Simulation summary

Compound	Space group	Case	Method	Theoretical electronic band gap [eV]	measured
ordered WS₁.₂₅Te₀.₇₅	P3m1	-	LDA	0.00	-
AlGaB4N6	Pm	-1% biaxial strain in the (001) plane	PBEsol	2.44	-
Sc₂Ge₂Se₅	P3̄m1	-	r2SCAN	0.99	-
ordered WS₁.₂Se₀.₈	Cm	-1.6% isotropic strain within the (001) plane	HSE06@PBE	1.40	-
3R-WS2	R3m	-	PBE	1.01	optical gap = 2.07 eV (3R)
GeSi2	P-3m1	-	PBE	0.53	-
titanium diselenide	P4₂/nmc	P = 8 GPa	LDA	0.00	TiSe2 (1T, normal state (1x1x1), P-3m1) at ambient pressure: band gap = 0.08 eV (300 K, ARPES)
bismuth tantalate	Cmc2₁	+1.5% uniaxial deformation along [100]	HSE06@PBE	4.06	unstrained BiTaO4 (phase not stated): band gap = 2.7 eV
w-boron arsenide	-	-	r2SCAN	1.33	BAs (zincblende, F-43m): band gap = 1.83 eV (single crystal, UV-Vis transmission)
WGeSi	Cmcm	+1.6% uniaxial strain along [100], other dimensions held	SCAN	0.00	-
AuMnC2O6	R-3	at 10 GPa	LDA	0.00	-
BaNb2O6	P4/mmm	-	PBEsol	1.56	BaNb2O6 (C2221): band gap = 3.77 eV (powder, diffuse reflectance)
Ca₄NSbBr₂	I4̄m2	P = 2 GPa	optB86b-vdW	1.29	-
MgAlLuO₄	I4mm	-	PBE	1.60	-
GeOSe	P4/nmm	-	LDA (VWN)	0.00	-
Sn₂GeSe₆	P3̄1m	-	HSEsol	0.72	-